Simulation summary

With r2SCAN, we obtain for a randomly substituted solid solution of Bi$_2$O$_2$Te$_{0.75}$Se$_{0.25}$ in I4/mmm an average volume per atom of 20.1 Å^3/atom. With r2SCAN, we obtain for a randomly substituted solid solution of Ti$_3$Al$_{0.75}$Ga$_{0.25}$ in P6$_3$/mmc an average volume per atom of 16.5 Å^3/atom. With r2SCAN, we obtain for a random alloy of ZnSn0.625Si0.375P2 in I-42d an average volume per atom of 21.2 Å^3/atom. With r2SCAN+U, we obtain for spinel Ga$_2$MnO$_4$ an average volume per atom of 10.8 Å^3/atom. Calculations on Ca$_2$S$_4$Si in Pnma with r2SCAN yield an average volume per atom of 24.7 Å^3/atom. Experimentally, Fe4Si7Zr4 (I4/mmm) has a volume of 14.46 Å³/atom (diffraction). Calculations on Fe$_4$Si$_7$Zr$_4$ in I4/mmm with r2SCAN yield an average volume per atom of 14.3 Å^3/atom. Calculations on a randomly substituted solid solution of ZnMgPN$_3$ in Cmc2$_1$ with r2SCAN yield an average volume per atom of 10.6 Å^3/atom. With r2SCAN+U, we obtain for a randomly substituted solid solution of ZnVAlO$_4$ in I4$_1$/amd an average volume per atom of 10.0 Å^3/atom. Calculations on a randomly substituted solid solution of AlN$_{0.031}$As$_{0.969}$ in F$\bar{4}$3m with r2SCAN yield an average volume per atom of 22.4 Å^3/atom. With r2SCAN, we obtain for NdMg₂Pd₉ in P4/mmm an average volume per atom of 16.2 Å^3/atom. Calculations on Sb$_8$Te$_3$ in R$\bar{3}$m with r2SCAN+rVV10 yield an average volume per atom of 31.6 Å^3/atom. Calculations on a randomly substituted solid solution of Cu$_{1.25}$Ag$_{0.75}$CdSiS$_4$ in Pmn2$_1$ with r2SCAN yield an average volume per atom of 20.2 Å^3/atom. With r2SCAN, we obtain for FO$_5$V$_3$ in Pmn2$_1$ an average volume per atom of 10.2 Å^3/atom. With r2SCAN+U, we obtain for a randomly substituted solid solution of CaSc$_{1.5}$V$_{0.5}$O$_4$ in P2$_1$/c an average volume per atom of 11.4 Å^3/atom. Calculations on a random alloy of Ni0.733Ru0.267Al in Pm-3m with r2SCAN yield an average volume per atom of 12.2 Å^3/atom. Calculations on Ti3GeO7 in P21/m with r2SCAN yield an average volume per atom of 11.8 Å^3/atom. As measured, C2H5CuO4P (P21/c) has a volume of 10.57 Å³/atom (293 K, diffraction). With r2SCAN+rVV10, we obtain for C$_2$H$_5$CuO$_4$P in P2$_1$/c an average volume per atom of 10.0 Å^3/atom. With r2SCAN, we obtain for a randomly substituted solid solution of GdNb$_{0.75}$Ta$_{0.25}$O$_4$ in C2/c an average volume per atom of 12.7 Å^3/atom. Calculations on Ag$_3$CrF$_7$ in Cm with r2SCAN+U yield an average volume per atom of 13.5 Å^3/atom. Calculations on Nb2PtSe6 in C2/m with r2SCAN+rVV10 yield an average volume per atom of 22.2 Å^3/atom. When AgGaO2 (Pna21) is measured, the volume is 13.59 Å³/atom (293 K, diffraction). Calculations on beta-AgGaO$_2$ with r2SCAN yield an average volume per atom of 13.6 Å^3/atom. Calculations on Cu$_{15}$Pd$_2$Y$_2$ in R$\bar{3}$m with r2SCAN yield an average volume per atom of 13.7 Å^3/atom. Calculations on GaIn$_7$O$_{12}$ in C2/c with r2SCAN yield an average volume per atom of 12.7 Å^3/atom. With r2SCAN+rVV10, we obtain for a randomly substituted solid solution of Bi$_2$Te$_2$Se$_{0.467}$S$_{0.533}$ in R$\bar{3}$m an average volume per atom of 32.4 Å^3/atom. Calculations on a randomly substituted solid solution of Nb$_{1.524}$Ta$_{0.476}$C in P$\bar{3}$m1 with r2SCAN yield an average volume per atom of 14.1 Å^3/atom. Measurements on AsIn (F-43m) find a volume of 27.79 Å³/atom (diffraction). Calculations on zinc-blende AsIn with r2SCAN+rVV10 yield an average volume per atom of 28.1 Å^3/atom. With r2SCAN+rVV10, we obtain for CLaMn in P4/nmm an average volume per atom of 17.4 Å^3/atom. Calculations on a randomly substituted solid solution of HfCo$_{0.767}$Rh$_{0.233}$ in Pm$\bar{3}$m with r2SCAN yield an average volume per atom of 16.3 Å^3/atom. With r2SCAN+U, we obtain for a randomly substituted solid solution of Co$_{0.25}$Ni$_{0.75}$TiO$_3$ in R$\bar{3}$ an average volume per atom of 10.2 Å^3/atom. Calculations on a randomly substituted solid solution of Zn$_{0.25}$Mg$_{0.75}$WO$_4$ in P2/c with r2SCAN yield an average volume per atom of 10.9 Å^3/atom. As measured, Ag2O4SiZn (Pc) has a volume of 12.98 Å³/atom (diffraction). Calculations on Ag$_2$O$_4$SiZn in Pc with r2SCAN yield an average volume per atom of 13.0 Å^3/atom. With r2SCAN+rVV10, we obtain for a random alloy of Pb0.875Ni0.125S in Fm-3m an average volume per atom of 25.4 Å^3/atom.